[MS-B86bl] Pd2PtGe2 (space group #36), (010) facet, thickness t = 13.6 Å (remark: doubtful: it includes the strain energy of another functional's geometry): surface energy = 1.02 J/m²
[DFT-LDA] β-CuCNS (space group #186), substitutional In on the Cu site (In_Cu), 1 out of 18 (remark: doubtful: it includes the strain energy of another functional's geometry): substitution energy = 1.09 eV
[r2SCAN meta-GGA] ordered Ga0.5Al0.5As0.25Sb0.75 (space group #6), substitutional S on the As site (S_As) (next to 1 Al and 3 Ga), 1 out of 4 (remark: doubtful): substitution energy = 0.33 eV
[optPBE-vdW] Hf2ZrCN2 (space group Immm), (010) surface, 11.4 Å film (remark: doubtful: it includes the strain energy of another functional's geometry): surface energy = 1.76 J/m²
[PET-OMat-S (machine-learned potential)] TaFeB4 (space group #191): formation energy = -0.38 eV per atom
[r2SCAN meta-GGA] TiVN (space group #129): density of states within about 0.4 eV of the Fermi level = 0.466 states/eV per atom
[r2SCAN meta-GGA] PtNi5Al6 (space group P4/mmm): lattice constant a = 2.876 Å, lattice constant c = 17.67 Å
[HSE06 hybrid DFT] Sr3Pd7Al2 (space group #12), neutral missing Sr atom (v_Sr) (16-fold site), supercell size: 36 atoms: density of states within about 0.4 eV of the Fermi level = 0.288 states/eV per atom
[OFR2] Ag3In (space group #59): density of states within about 0.2 eV of the Fermi level = 0.311 states/eV per atom
[DFT (PBEsol)] AcTlSe2 (space group #166), (11-20) facet, thickness t = 4.5 Å: electron affinity = 2.43 eV
[HSE06 hybrid DFT] AgHg2BSe4 (space group #82), substitutional Bi on the Hg site (Bi_Hg) (site 1 of 2), 1 out of 8 (remark: doubtful: it includes the strain energy of another functional's geometry): substitution energy = 1.40 eV
[r2SCAN meta-GGA] ordered PbS0.4Te0.6 (space group #166), substitutional Sb on the Pb site (Sb_Pb) (site 1 of 3), 1 out of 20: lattice constant a = 4.462 Å, lattice constant c = 54.31 Å, mean distance from the doped site to its 6 nearest neighbours = 3.121 Å, change in volume per atom = -0.391 %
[r²SCAN+D3(BJ)-ATM] orpiment (As2S3): calculated widest gap near the Fermi level = 2.173 eV, calculated gap between filled and empty levels = 2.173 eV; vs measured: band gap = 2.5 eV (monoclinic)
[DFT (PBEsol)] SrRuOsO6 (space group P312), (11-20) surface, 5.3 Å film: surface energy = 0.85 J/m²
[r2SCAN meta-GGA] Ir2PdGa3 (space group #123), (101) facet, thickness t = 8.4 Å: work function = 4.34 eV
[DFT (PBEsol)] ordered In0.75Al0.25As0.25Sb0.75 (space group #8): calculated band gap = 0.00 eV
[DFT (PBEsol)] MnRhSb (space group #216): volume = 18.0 Å³ per atom; vs measured: volume = 19.34 Å³/atom (diffraction)
[HSE12s] Ta2VO6 (space group #162), (11-20) facet, thickness t = 10.3 Å: magnetic moment = 0.33 μB per atom
[HISS] Sc4GaGeC2 (space group #187): calculated band gap = 0.00 eV
[HISS+SOC] Na2UO4 (space group Pbam), (100) surface, 14.2 Å film: calculated smallest direct gap = 4.261 eV
[optB88-vdW] Zr2ZnAl, (010) film, about 8 Å thick (on the ordered crystal's own axes): work function = 2.97 eV
[DFT (PBEsol)] Cs3SbTe3 (space group #160): volume = 45.3 Å³ per atom
[PET-OMAD-S (machine-learned potential)] In5AlP4Sb2 (space group #6): volume = 27.4 Å³ per atom
[DFT (PBEsol)] Nb3V2N5 (space group P-6m2), neutral N vacancy (next to 3 Nb and 3 V), 40-atom cell, from the pure elements: formation energy = 4.34 eV
[r2SCAN meta-GGA] Co4Pd (space group R-3m): elastic constant C13 = 113.0 GPa, elastic constant C33 = 368.9 GPa, elastic constant C44 = 76.40 GPa, largest spin moment on one atom = 2.006 μB, Poisson's ratio (Hill average) = 0.300, longitudinal speed of sound in a polycrystal = 5.795 km/s
[OFR2] Hf4CN (space group #65) (remark: doubtful: it includes the strain energy of another functional's geometry): formation energy = -1.08 eV per atom
[HSE06 hybrid DFT] Ga6AlAs7 (space group #146), neutral missing As atom (v_As) (site 1 of 3), 42-atom cell, chemical potentials of the pure elements (remark: doubtful: it includes the strain energy of another functional's geometry): formation energy = 4.14 eV
[r2SCAN meta-GGA] Cu3SbTe3S (space group #8): volume = 25.6 Å³ per atom
[DFT (PBEsol)] B2 CoFe, substitutional W on the Co site (W_Co), 1 out of 16: lattice constant a = 2.812 Å, mean distance from the doped site to its 8 nearest neighbours = 2.478 Å, change in volume per atom = 1.160 %
[BEEF-vdW] ordered Sn0.5Si1.5GeC (space group #6), substitutional Bi on the Sn site (Bi_Sn) (site 1 of 2), 1 out of 4: density of states within about 0.4 eV of the Fermi level = 0.140 states/eV per atom
[r²SCAN+rVV10] elpasolite K2NaCrF6, (110) facet, thickness t = 8.8 Å: electron affinity = 2.30 eV
[MS-B86bl] Pb3SSeTe (space group #12), (100) facet, thickness t = 6.5 Å (remark: doubtful: it includes the strain energy of another functional's geometry): surface energy = 0.38 J/m²